| compound | space group | theory | result | experimental value |
|---|---|---|---|---|
| C24H30Cl4N4O2 | P-1 | HSE06 | calculated smallest direct band-gap energy E_g,dir 3.63 eV; calculated E_g (with SOC) 3.60 eV | - |
| C12H8F6O3 | No. 2 | HSE06 | calculated smallest direct band-gap energy E_g,dir 4.20 eV; calculated E_g (with SOC) 4.20 eV | - |
| CaLa2F8 | No. 12 | HSE06 | calculated smallest direct band-gap energy E_g,dir 9.70 eV; calculated E_g (with SOC) 9.66 eV | - |
| Bi2CdHfO6 | No. 146 | HSE06 | calculated smallest direct band-gap energy E_g,dir 4.32 eV; calculated E_g (with SOC) 3.64 eV; calculated lowest direct bandgap including spin-orbit interaction 3.77 eV | - |
| Na2CuP2O7 | No. 15 | HSE06 | calculated smallest direct band-gap energy E_g,dir 4.33 eV | - |
| Rb4PbBr6 | R-3c | r²SCAN+rVV10 | calculated smallest direct band-gap energy E_g,dir 4.35 eV; calculated E_g (with SOC) 3.42 eV | - |
| C12H12N6O4 | No. 2 | HSE06 | calculated smallest direct band-gap energy E_g,dir 4.01 eV; calculated E_g (with SOC) 4.01 eV | - |
| KLiZnS2 | No. 119 | HSE06 | calculated smallest direct band-gap energy E_g,dir 3.72 eV; calculated E_g (with SOC) 3.67 eV | - |
| RbNiRhF6 | No. 149 | r²SCAN+U | calculated smallest direct band-gap energy E_g,dir 2.78 eV | - |
| Na2RuO4 | No. 14 | HSE06 | calculated smallest direct band-gap energy E_g,dir 2.45 eV | - |
| KSr2YBr8 | P2/m | HSE06 | calculated smallest direct band-gap energy E_g,dir 5.38 eV; calculated E_g (with SOC) 5.25 eV | - |
| CdZnSe2 | No. 8 | HSE06 | calculated smallest direct band-gap energy E_g,dir 1.85 eV; calculated E_g (with SOC) 1.73 eV; calculated lowest direct bandgap including spin-orbit interaction 1.73 eV | CdZnSe2 (alloy, F-43m): band gap = 2.1 eV (experimental value quoted from Adachi's 2009 compilation) |